Simulation summary

* rhombohedral Hg2Zn2S3Se (R3m): MACE-MPA-0 (machine-learned potential) minimum optical phonon frequency ω_min at the Γ point (imaginary modes negative) 24.61 1/cm
* MnCoFe6 (Pmm2): DFT (r2SCAN) density of electronic states g(E) within roughly 0.2 eV on either side of the Fermi level 1.154 states/eV per atom
* tetragonal NbTaTiC3 (I4mm), under biaxial strain of +1.6% in the (001) plane, other dimensions fixed: DFT (r2SCAN) nearest-neighbor distance averaged over all atoms 2.176 Å, minimum first-shell distance around Ti 2.185 Å, maximum first-shell Ti–neighbour separation r_max 2.254 Å
* Ba2FeNbO6 (P4/mmm): HSEsol (remark: not the ground state) net spin moment 0.49 μB/atom
* orthorhombic Pd2CoMn (Pmmm), (100)-plane biaxial strain: +1.2%: DFT-PBEsol net spin moment 1.60 μB/atom
* monoclinic SnGeSi4O12 (C2), (001)-plane biaxial strain: +2%: DFT-PBE average electron effective mass 0.67 m0
* rhombohedral TiPbCl6 (R3): rev-vdW-DF2 V/N 27.5 Å^3/atom
* Ag2CuSn (P21/m), +1% biaxial strain in the (001) plane: DFT-PBEsol density of electronic states g(E) within roughly 0.2 eV on either side of the Fermi level 0.251 states/eV per atom, energy difference ΔE with respect to the unstrained lattice 0.566 meV atom⁻¹, average in-plane stress (tensile positive) 0.534 GPa
* cubic ScInAg2F6 (Fm-3m): DFT (r2SCAN) (remark: doubtful: it includes the strain energy of another functional's geometry) ΔH_f -2.38 eV per atom
* tetragonal Zn2SnMgO4 (P-42m), -0.8% strain applied along the [001] axis: DFT-PBEsol average electron effective mass 0.41 m0
* cubic Pd3Gd (Pm-3m), (110)-plane biaxial strain: +0.8%: DFT (r2SCAN) avg. Fermi velocity v_F 5.785 10⁵ m/s, maximum atom-resolved spin moment 6.821 μ_B
* Sc2Se2Te, free-standing 2D crystal, isotropic in-plane strain of +3.6%: DFT (LDA) hole conductivity effective mass (directional harmonic mean) 0.188 m0
* As2S3, free-standing 2D crystal, +2% in-plane uniaxial strain perpendicular to the shortest lattice vector, other dimensions fixed: PBEsol+D3 E_vac − E_CBM 3.75 eV
* orthorhombic Ga5P2As3 (Imm2), +1% strain applied along the [010] axis: DFT-PBEsol energy difference ΔE with respect to the unstrained lattice 0.763 meV atom⁻¹, tension-positive uniaxial stress 1.210 GPa
* CoAgAl2 (P4/mmm), -1% uniaxial strain along [001]: DFT-PBEsol minimum optical phonon frequency ω_min at the Γ point (imaginary modes negative) 93.78 1/cm
* monoclinic WVSi4 (C2/m), +3% strain applied along the [010] axis: DFT (r2SCAN) density of electronic states g(E) within roughly 0.2 eV on either side of the Fermi level 0.304 states/eV per atom, energy difference ΔE with respect to the unstrained lattice 9.115 meV atom⁻¹, tension-positive uniaxial stress 7.477 GPa
* cubic WPb3S6 (Fm-3m): revPBE (remark: doubtful: it includes the strain energy of another functional's geometry) ΔH_f -0.03 eV per atom
* orthorhombic Li4Cl3Br (Cmmm): DFT (r2SCAN) (remark: doubtful: it includes the strain energy of another functional's geometry) ΔH_f -2.01 eV per atom
* rhombohedral WHfCSi (R3m): DFT-PBEsol lattice constant a 3.194 Å, lattice constant c 19.01 Å, ρ 11.93 g/cm^3, nearest-neighbor distance averaged over all atoms 2.279 Å
* Y3GaO6 (R3): PW91 theoretical energy band gap 4.33 eV; vs experiment: Y3GaO6 (Cmc21): band gap 5.49 eV (powder, UV-visible absorption)
* orthorhombic CoRu7 (Pmmm): DFT-PBE density of electronic states g(E) within roughly 0.2 eV on either side of the Fermi level 1.212 states/eV per atom, spin polarization P close to the Fermi level -5.62 %, maximum atom-resolved spin moment 0.974 μ_B
* monoclinic BiSbSeTe2 (Cm): PET-OMat-S+D3(BJ) (machine-learned potential) minimum optical phonon frequency ω_min at the Γ point (imaginary modes negative) 40.44 1/cm
* orthorhombic Zn2MgO3 (Imm2): MACE-MPA-0 (machine-learned potential) ΔH_f -1.97 eV per atom
* monoclinic AlGa2Sb3 (Cm): PBE0 theoretical energy band gap 1.42 eV